r2SCAN meta-GGA predicts that Mn3Zn5 in Cmmm has a mean energy of a set of vacancies of 0.99 eV. r2SCAN meta-GGA predicts that orthorhombic YMnO3 in Pnma has a bulk modulus of 172 GPa. r2SCAN meta-GGA predicts that AlGa3N4 in Cm has a magnetic moment of 0.00 μB/atom. HSE06 hybrid DFT predicts that OsSi2 in Cmce has a calculated least direct gap of 1.59 eV and a calculated band gap with spin-orbit coupling of 1.45 eV. When it is measured, the band gap is 1.4 eV (orthorhombic). r2SCAN meta-GGA gives CaLu2O4 in Pnma a volume of 13.1 Å³/atom. When it is measured, the volume is 13.29 Å³/atom (diffraction). HSE06+D3 gives Ge2Se3 in R-3m a formation energy of -0.22 eV/atom. r2SCAN meta-GGA gives a (310)-oriented Ta4Ba3O12 surface in Im-3m a surface energy of 1.29 J/m2. r2SCAN meta-GGA predicts that AlCdAsSe in Pmn2_1 has a density of 4.80 g/cm³, an energy above competing phases of -1 meV/atom and a cohesive energy of 3.21 eV/atom.